Computed values

## NaB$_2$NbO$_6$ [R$\bar{3}$]
evGW0@r2SCAN results
calculated E$_g$^dir: 6.114 eV

## D022 VNi$_3$
PET-OMat-S (machine-learned potential) results
volume: 11.2 Å³ per atom
expt.: volume = 11.31 Å³/atom (diffraction)

## CuCdAlSe$_3$ [Cm]
r2SCAN+D3(BJ)-ATM results
remark: doubtful
reciprocal of the direction-averaged inverse hole effective mass: 0.348 m_0

## Ca$_4$GeSe$_5$ [I4]
DFT (PBEsol) results
B$_0$: 51 GPa